We ran DFT (r2SCAN) on CuBa2O3 in Immm, #71 (+1.2% biaxial strain in the (001) plane) and found that its average volume per atom is 17 A^3/atom.
We ran DFT (PBEsol) on Na2InBiI6 in R3 (-1% biaxial strain in the (0001) plane) and found that its average volume per atom is 40 A^3/atom.
When Cu9Pd2Pt in I4/mmm, #139 (I4/mmm order with 56% unlike pairs) is calculated with EAM (force field), the average volume per atom is 12 A^3/atom.
We ran DFT (r2SCAN) on VCu3Se4 in Pmn21, #31 and found that its average volume per atom is 21 A^3/atom.
When Mg5SSeTe3 in R3m, #160 is calculated with DFT (r2SCAN), the average volume per atom is 30 A^3/atom.
We ran DFT (r2SCAN) on AlB2-type MoB2 and found that its average volume per atom is 9 A^3/atom. In the lab, it shows a volume of 8.36 Å³/atom (diffraction).
We ran MACE-MPA-0 (machine-learned potential) on VGe2 in P6222, #180 and found that its average volume per atom is 15 A^3/atom.
When delafossite YCuO2 in R-3m (-2.4% biaxial strain in the (10-10) plane) is calculated with DFT (PBEsol), the average volume per atom is 15 A^3/atom.